Simulation summary

When CuPt (space group No. 123) is calculated with MACE-MPA-0 (machine-learned potential), the isotropic shear modulus μ (Hill approximation) is 62.64 GPa, the E_Hill is 167.5 GPa, the Voigt-Reuss-Hill Poisson ratio ν_VRH is 0.337, the polycrystalline P-wave velocity is 4.054 km s⁻¹, the shear sound speed (polycrystalline) is 2.010 km s⁻¹ and the elastic Debye temperature θD is 279.7 K. As measured, CuPt (R-3m) has a Debye temperature of 314 K (from the low-temperature heat capacity, on a sample with 50.44 at.% Pt).